Calculated properties

Li3Ga in Fm-3m, on the lattice of Li3Au by HSE → calculated band gap 0.00 eV
SeSiTh in No. 139, +1.5% [110]/[001] shear strain by WC → calculated band gap 0.00 eV
CaCdO2 in No. 166 by SevenNet-l3i5 (machine-learned potential) → lowest optical phonon at the zone centre (negative if imaginary) 119.3 cm⁻¹
tantalum arsenide (TaAs) in No. 109 by HSE (remark: without LO-TO splitting) → top optical phonon 262 cm-1; vs experimental value: highest zone-centre phonon 261 cm⁻¹ (at room temperature, by polarised Raman scattering, on a single crystal)
K5H4Br in Immm by DFT-LDA (remark: doubtful: it includes the strain energy of another functional's geometry) → energy of formation -0.60 eV/atom
AgPS in Pnma, +1.2% biaxial strain in the (001) plane by GGA-PBEsol → lowest optical phonon at the zone centre (negative if imaginary) 18.95 cm⁻¹
AlCaRh in No. 189 by DFT-LDA → volume 18.1 Å³/atom
MgCd5S4Te2 in P1 by GGA-PBEsol (remark: doubtful) → mean electronic relative permittivity 6.850, long-wavelength refractive index (mean over directions) 2.617